Computed values

[GGA-PBEsol] Pd5PbSn [R3m] (remark: doubtful: it includes the strain energy of another functional's geometry): formation enthalpy = -0.26 eV per atom
[GGA-PBE] LaYO3 [P3m1], -2.25% uniaxial strain along [1-100], other dimensions held: strain energy per atom = 5.311 meV/atom, uniaxial tensile stress (negative in compression) = -4.893 GPa
[HSE03] tetragonal Zn₂SeTe [P4̄m2, tetragonal]: computed lowest direct band-gap energy E_dir = 1.621 eV [observed: ZnSe0.5Te0.5 (alloy, F-43m): band gap = 2.3 eV]
[GGA-PBE] trigonal Ag₆TeSe₅ [P3m1, trigonal], (0001) in-plane biaxial strain of -4.5%: density of states within about 0.4 eV of the Fermi energy = 0.348 states/eV per atom, strain energy per atom = 24.75 meV/atom, average in-plane normal stress (+ tensile, − compressive) = -3.271 GPa
[PET-OMat-S (machine-learned potential)] trigonal Ga₃Al₃As₅Sb [P3m1, trigonal], (0001) in-plane biaxial strain of -1%: min. optical phonon freq. at Γ (imag. as negative) = 36.53 cm-1
[PET-MAD-S 1.6 (machine-learned potential)] tetragonal Pb₂CuWSe₆ [I4/m, tetragonal]: V/N = 23.7 Å^3/atom
[PET-OMAD-S (machine-learned potential)] Cu2GaBSe4 [I-4]: formation enthalpy = -0.29 eV per atom
[PBE0] monoclinic HfO₂ [C2/m, monoclinic]: computed lowest direct band-gap energy E_dir = 7.646 eV [observed: HfO2 (phase not stated): smallest direct gap = 5.9 eV]
[DFT-LDA] tetragonal PdSe [P4₂/m, tetragonal], +2% [100] uniaxial strain: density of states within about 0.4 eV of the Fermi energy = 0.229 states/eV per atom
[r2SCAN meta-GGA] monoclinic NaLaZr₂O₆ [Cm, monoclinic] (remark: doubtful: it includes the strain energy of another functional's geometry): total-energy difference E − E_Amm2 = 0.04 meV/atom
[GGA-PBEsol] rhombohedral PdFe [R3̄m, rhombohedral] (remark: not the ground state): density ρ = 10.35 g/cm3, average nearest-neighbor distance = 2.552 Å, lattice parameter a = 2.652 Å, c-axis lattice parameter = 25.64 Å, ⟨d⟩ from the Pd site to its 12 NNs = 2.679 Å
[GGA-PBEsol] zinc-blende ScN [F-43m] (remark: without LO-TO splitting): ω_max(Γ) = 502 cm-1 [observed: ScN (Fm-3m): highest zone-centre phonon = 340.7 cm⁻¹ (film, spectroscopic ellipsometry)]
[r2SCAN meta-GGA] orthorhombic Ti₂VWSi₈ [C222, orthorhombic]: longest W–neighbour distance in the first coordination sphere = 2.801 Å
[r2SCAN+rVV10] tetragonal SnMgS₂ [P4mm, tetragonal], under 2 GPa: V/N = 23.1 Å^3/atom
[HSE06@PBE] Sn2GeSiO8 [C2], +3% uniaxial strain along [100], other dimensions held: computed lowest direct band-gap energy E_dir = 4.481 eV
[GLLB-SC] willemite-II Si₃N₄ [I4̄3d, cubic], -4.5% (110) biaxial strain, out-of-plane dimension fixed (remark: doubtful): harmonic mean of the directional hole effective masses = 1.465 m₀
[DFT-LDA] monoclinic Cu₂InGaO₄ [P2/m, monoclinic], -3% [100] uniaxial strain: V/N = 11.7 Å^3/atom
[GGA-PBEsol] rhombohedral BaSnPCl [R3m, rhombohedral] (remark: doubtful): average electron effective mass = 0.51 m₀
[r2SCAN meta-GGA] trigonal Zn₄SSe₂Te [P3m1, trigonal]: formation enthalpy = -0.76 eV per atom
[r2SCAN+rVV10] Ta2N [P-31m] (remark: doubtful: it includes the strain energy of another functional's geometry): formation enthalpy = -1.09 eV per atom [observed: formation enthalpy = -270.7 kJ/mol (298.15 K, combustion bomb calorimetry)]
[r2SCAN meta-GGA] H2CoO2 [P-3m1]: spin polarization near the Fermi level = -100 %, max. atomic spin moment ms = 2.654 μB
[r2SCAN meta-GGA] tetragonal SrInVO₄ [I4mm, tetragonal], under 7.5 GPa: spin polarization near the Fermi level = 40.70 %, max. atomic spin moment ms = 1.269 μB
[RPBE] CaZn3O4 [Pmm2]: V/N = 14.0 Å^3/atom
[AM05] orthorhombic ZrGeO₄ [Pmn2₁, orthorhombic], +3% (100) biaxial strain, out-of-plane dimension fixed: harmonic mean of the directional hole effective masses = 1.959 m₀
[GGA-PBEsol] tetragonal rutile VO₂, (110) in-plane biaxial strain of +1.5%: V/N = 9.9 Å^3/atom [observed: unstrained VO2 (P42/mnm): volume = 9.77 Å³/atom (diffraction)]
[r2SCAN+SOC] trigonal InAlNSb [P3m1, trigonal], +1% [0001] uniaxial strain: density of states within about 0.2 eV of the Fermi energy = 0.173 states/eV per atom, strain energy per atom = 1.012 meV/atom, uniaxial tensile stress (negative in compression) = 1.323 GPa
[DFT-LDA] rhombohedral SnPbSeTe [R3m, rhombohedral], -3.6% [0001] uniaxial strain: strain energy per atom = 5.580 meV/atom, uniaxial tensile stress (negative in compression) = -1.722 GPa
[GGA-PBE] monoclinic Sn₃Ge₃N₈ [C2, monoclinic], +1% [100] uniaxial strain: V/N = 13.4 Å^3/atom
[PBE+D3(BJ)] orthorhombic CuBiSCl₂ [Cmcm, orthorhombic]: computed lowest direct band-gap energy E_dir = 0.669 eV [observed: band gap = 1.25 eV (orthorhombic Cmcm, powder, UV-vis-NIR diffuse reflectance)]
[GGA-PBEsol] trigonal WMo₂CrN₄ [P3m1, trigonal], -4.5% [0001] uniaxial strain, lateral dimensions fixed: average nearest-neighbor distance = 2.066 Å, minimum first-shell distance around Cr = 1.999 Å, longest Cr–neighbour distance in the first coordination sphere = 2.016 Å
[PW91] orthorhombic HfTa₂TiO₈ [Cmm2, orthorhombic]: computed E_gap = 0.00 eV
[SevenNet-l3i5 (machine-learned potential)] PtAuIn2Ge2 [R-3m]: V/N = 22.2 Å^3/atom